DFT results

We ran DFT (PBEsol) on ordered Zr0.5Ti0.5Zn2 in No. 216 (+0.75% equibiaxial strain in (001)) and found that its calculated energy gap is 0.00 eV.

When AsGa3P2 in No. 156 (-1.5% equibiaxial strain in (0001)) is calculated with PBE0@PBE, the calculated energy gap is 2.52 eV.

We ran HSE06 hybrid DFT on HfCoZn intermetallic in No. 63 (ε_[100] = +1.5%, uniaxial) and found that its mean atomic volume is 15.0 Å³/atom.

When B2 nickel monoaluminide (ε_[110] = +2%, uniaxial) is calculated with EAM (force field) (remark: without LO-TO splitting), the ω_max(Γ) is 329 1/cm.

We ran PET-MAD-S 1.6+D3(BJ) (machine-learned potential) on ClLaSe in No. 62 and found that its orientation-averaged phonon thermal conductivity at room temperature is 2.318 W/m-K and its Tr(κ_L)/3 at room temperature with zero isotopic mass variance is 2.340 W/m-K.

When BaNiCu2 in R-3m is calculated with DFT (PBEsol), the K_0 is 65 GPa.

When wurtzite ZnO in P63mc (-2% biaxial strain in the (10-10) plane) is calculated with PET-OMAD-S (machine-learned potential) (remark: without LO-TO splitting), the ω_max(Γ) is 530 1/cm. As measured, unstrained ZnO (P63mc) has a highest zone-centre phonon of 551.7 cm⁻¹ (single crystal, 10 K, inelastic neutron scattering).

We ran PET-MAD-S 1.6 (machine-learned potential) on Ti5W4 intermetallic in No. 164 and found that its formation energy per atom is 0.01 eV per atom.

When Al3Cl4InO4 in No. 42 is calculated with DFT-LDA, the CBM effective mass is 0.43 m_e.

We ran DFT (PBEsol) on Ac2Cs2SSe3 in No. 6 (remark: doubtful) and found that its direction-averaged hole mass m_h (harmonic mean) is 0.623 m_e.

When KAg4NBr2 in R-3m is calculated with r2SCAN meta-GGA, the mean atomic volume is 23.3 Å³/atom.

We ran r2SCAN meta-GGA on BaCaFeO6Sr in No. 216 and found that its mean atomic volume is 13.5 Å³/atom.

We ran RS-DDH on Rb2CsNbSe4 (rubidium cesium niobium selenide) in No. 121 and found that its calculated E_g^dir is 4.015 eV.

We ran DFT (PBEsol) on ZrCu2Ni2Ga intermetallic in No. 44 and found that its lowest optical-branch frequency at the BZ center (negative for an imaginary mode) is 68.90 1/cm.

We ran r2SCAN meta-GGA on Sr2PbO4-type cadmium orthostannate (ε_[001] = +1.5%, uniaxial) and found that its longest center-to-vertex distance in the O coordination polyhedron is 2.443 Å and its mean lateral strain ε_lat is -0.460 %.

When Mg5ZnO6 (magnesium zinc oxide) in No. 115 (P = 6 GPa) is calculated with r2SCAN meta-GGA, the lattice parameter a is 5.480 Å, the unit-cell edge length c is 5.472 Å, the density ρ is 2.859 g cm⁻³, the average nearest-neighbor distance ⟨d_NN⟩ is 1.932 Å, the smallest first-neighbour distance of zinc is 1.957 Å and the longest center-to-vertex distance in the Zn coordination polyhedron is 1.957 Å.